Calculated properties

Compound  Space group  Functional  Remark  Atomic volume [Å³ per atom]  measured
Ti2FePdSb2  I-42d, #122  hybrid DFT (HSE06)  -  17.8  -
Fe4Co3PtNi2  P4mm, #99  DFT (PBEsol)  -  11.4  -
La2Ru3Ni  R-3m, #166  N12  -  17.9  -
PbGeO4  Pnc2, #30  MACE-MPA-0 (machine-learned potential)  -  12.0  -
WS3  P6/mmm  DFT (r2SCAN)  -  27.6  -
ScIn2GaN4  C2/m, #12  DFT (r2SCAN)  -  11.5  -
Fe2Co2Ni5Au3  Cm, #8  EAM (force field)  -  12.6  -
Ni2AgAl3  P4/mmm, #123  r2SCAN+rVV10  -  13.1  -
wurtzite AlP  P63mc, #186  DFT (r2SCAN)  -  20.5  -
TiTaNb2C3  R3m  DFT (r2SCAN)  -  12.1  -
ZrHf2Ta2Co  I-4m2, #119  SevenNet-0 (machine-learned potential)  doubtful: it relaxed to a cell whose proportions differ from the given one's by over 8%  19.1  -
Cd6SSe5  P31m  DFT (PBEsol)  -  27.6  -
BaPbAlBiO6  F-43m, #216  DFT (PBEsol)  -  13.0  -
Hf4SeSTe6  P3m1, #156  optPBE-vdW  -  30.5  -
SrTiNiAs2  I-4m2, #119  DFT (r2SCAN)  -  20.3  -
Sr2TiO3F2  P4/nmm  SevenNet-l3i5 (machine-learned potential)  -  14.5  -
Ir2CoZn  R3m, #160  DFT (PBEsol)  -  13.1  -
Zr3Co2Au  P4/mmm, #123  DFT (LDA)  -  16.2  -
Hf4Ti2Si3Ge  Amm2  HISS  -  17.1  -
CdTe  P42/mnm, #136  WC  -  36.5  CdTe (F-43m): volume = 34.01 Å³/atom (diffraction)
La2Zr2BiSb  Fmm2  DFT (PBEsol)  -  27.6  -
MgPt4Ni4  I4/mmm, #139  EAM (force field)  -  13.6  -
Al3In9P2Sb10  Cm, #8  DFT (PBEsol)  -  31.5  -
Pd4Cu3InSn  Cm, #8  HSEsol  -  14.6  -
MnRuNiGa  F-43m  DFT (r2SCAN)  -  12.8  -
Cu3BiTe4  Fmm2, #42  MACE-MPA-0 (machine-learned potential)  -  29.5  -
AgInS2  C2/m, #12  hybrid DFT (HSE06)  -  24.2  AgInS2 (R-3m): volume = 19.76 Å³/atom (diffraction)
Sc6Mn3AlGa2C3  C2/m, #12  DFT (r2SCAN)  -  15.2  -
MAX-phase Nb2GaC  -  PET-MAD-S 1.6 (machine-learned potential)  -  14.5  -
LaY2Ag3  P4/mmm, #123  BEEF-vdW  -  25.8  -
Y2VAsO8  I-4m2  WC  -  13.2  -
GaAl4P2As3  Imm2, #44  PET-OMat-S (machine-learned potential)  -  22.4  -